Calculated properties

Task: estimate the DFT-r2SCAN result for ZnGaAlO4 (Imma).
Answer: V/N 9.9 Å³/atom

Task: estimate the PBE+D3(BJ) result for WS3 (tungsten trisulphide) (P-421m).
Answer: electron band mass 1.36 m_e

Task: estimate the PBEsol+D3 result for AlBN2 (P-3m1) (pressure: 1.5 GPa).
Answer: electron band mass 0.70 m_e

Q: What does PET-OMat-S (machine-learned potential) give for Cu5FeSe6 (P3m1) ((0001) biaxial strain, ε = +3%)?
A: The strain-induced change in total energy is 11.40 meV per atom and the average in-plane stress (σ_xx + σ_yy)/2 (tensile > 0) is 2.980 GPa.

Task: estimate the DFT-PBE result for Re2Fe3C (P41212).
Answer: V/N 11.5 Å³/atom

Q: What does HSE06@PBE give for AlBNP (P-6m2) (strained +1.5% in shear between [1-100] and [11-20])?
A: The calculated band gap is 1.32 eV.

Q: What does DFT-r2SCAN give for GaAlP2 (P3m1)?
A: The crystal density is 3.232 g/cm^3, the average nearest-neighbor distance is 2.363 angstrom, the lattice constant a is 3.852 angstrom, the cell length c is 25.37 angstrom and the mean P-site bond distance (CN = 4) is 2.365 angstrom.

Q: What does PBE+D3(BJ) give for Li8SnO6 (octalithium stannate) (R-3) (remark: doubtful)?
A: The hole effective mass m_h* harmonically averaged over directions is 1.991 m_e.

Q: What does DFT-PBEsol give for CuPt-ordered Al0.5Ga0.5As?
A: The calculated band gap is 0.59 eV.

Task: estimate the MACE-MPA-0 (machine-learned potential) result for Ta2MnFe (P4/mmm).
Answer: V/N 14.3 Å³/atom

Task: estimate the GLLB-SC result for wurtzite cadmium selenide (P63mc) (uniaxial strain ∥ [0001]: -0.5%).
Answer: calculated E_g (direct) 1.390 eV
In experiments on unstrained CdSe (P63mc), the band gap is 1.7 eV (300 K).

Q: What does BLYP give for NbReS4 (P-3m1)?
A: The DOS near E_F (about ±0.4 eV) is 0.700 states/eV per atom.

Q: What does revTPSS give for ScFeO3 (R3m)?
A: The DOS near E_F (about ±0.2 eV) is 0.533 states/eV per atom, the degree of spin polarisation around E_F is -65.83 % and the maximum site-projected spin moment is 2.285 μ_B.
Measurements on ScFeO3 (R3c) find an ordered moment of 3.71 μB (for Fe, 5 K, neutron powder diffraction).

Q: What does PET-MAD-S 1.6+D3(BJ) (machine-learned potential) give for RbSnBr3 (rubidium tin bromide) (Pm-3m) ((111) biaxial strain, ε = +0.5%)?
A: The V/N is 38.4 Å³/atom.

Task: estimate the SevenNet-l3i5 (machine-learned potential) result for PbRuO3Se (Amm2) (remark: doubtful: it relaxed to a cell whose proportions differ from the given one's by over 8%; without LO-TO splitting).
Answer: highest Γ-point phonon frequency 514 cm-1

Q: What does DFT (LDA) give for ScBiFe2O6 (R3) ((0001) biaxial strain, ε = -3%)?
A: The lattice constant a is 5.075 angstrom, the cell length c is 13.91 angstrom, the crystal density is 7.410 g/cm^3, the average nearest-neighbor distance is 1.947 angstrom, the shortest bond length from Bi to its first coordination sphere is 2.290 angstrom and the first-shell Bi bond distance (max.) is 2.394 angstrom.

Task: estimate the HSE06@PBE result for hafnon (hafnium orthosilicate).
Answer: calculated E_g (direct) 7.659 eV

Q: What does WC give for a nanosheet of GeSc2Te4 (uniaxial strain of +0.8% parallel to the shortest primitive vector) (remark: doubtful)?
A: The electron band mass is 1.15 m_e.

Task: estimate the DFT-PBEsol result for 2H-copper indium oxide (P63/mmc) ((11-20) biaxial strain, ε = +1.6%).
Answer: strain along the (11-20) plane normal -1.589 %

Q: What does rVV10 give for PbZrO3 (PZO) (P4mm) ((100) biaxial strain, ε = +2.4%)?
A: The electron band mass is 0.34 m_e.

Task: estimate the DFT-PBE result for ScTe (Fm-3m).
Answer: bulk modulus K 64 GPa

Q: What does DFT (LDA) give for ZnRh2O4 (zinc rhodium oxide) (Fd-3m) (remark: doubtful: it includes the strain energy of another functional's geometry)?
A: The formation energy from the elements is -1.36 eV/atom.

Task: estimate the DFT (LDA) result for AlB3N4 (Pm) (strained +5.4% in shear between [100] and [010]).
Answer: electron band mass 0.62 m_e

Q: What does DFT-PBEsol give for Y2CdSe4 (P3m1) (pressure: 1.5 GPa)?
A: The lattice constant a is 4.611 angstrom, the cell length c is 12.04 angstrom, the crystal density is 4.542 g/cm^3, the average nearest-neighbor distance is 2.616 angstrom, the shortest bond length from Se to its first coordination sphere is 2.473 angstrom and the first-shell Se bond distance (max.) is 2.877 angstrom.

Task: estimate the HSE06@PBE result for Ge2Si3C5 (P3m1) (+3% biaxial strain in the (0001) plane).
Answer: calculated E_g (direct) 4.101 eV

Task: estimate the DFT-r2SCAN result for Cs3MnCo2F9 (P63/mmc).
Answer: maximum site-projected spin moment 4.600 μ_B

Q: What does DFT-PBEsol give for Ga3P2Sb (I-4m2) (-4.5% biaxial strain in the (110) plane)?
A: The lattice constant a is 3.999 angstrom, the cell length c is 16.20 angstrom, the crystal density is 5.056 g/cm^3, the average nearest-neighbor distance is 2.385 angstrom, the shortest bond length from Ga to its first coordination sphere is 2.354 angstrom and the first-shell Ga bond distance (max.) is 2.538 angstrom.

Task: estimate the DFT-PBE result for CsGeI2Br (Pmmm) ((001) biaxial strain, ε = -1%).
Answer: V/N 40.6 Å³/atom

Task: estimate the DFT-PBE result for YCd4SbO4 (P4/mmm) (in the YCd4AsO4 lattice) (remark: doubtful: the gap is so narrow that the bands may be crossed or inverted).
Answer: calculated band gap 0.10 eV

Q: What does DFT (LDA) give for Co3Pd2 (I4/mmm) (ferromagnetic configuration)?
A: The DOS near E_F (about ±0.4 eV) is 1.087 states/eV per atom, the degree of spin polarisation around E_F is -65.13 % and the maximum site-projected spin moment is 1.896 μ_B.

Task: estimate the DFT (LDA) result for PbGeO2 (Cmc21) (remark: doubtful: it includes the strain energy of another functional's geometry).
Answer: formation energy from the elements -1.28 eV/atom

Q: What does DFT-PBE give for VNbC2 (P-6m2) (at 15 GPa)?
A: The volume strain ε_V is -4.979 %.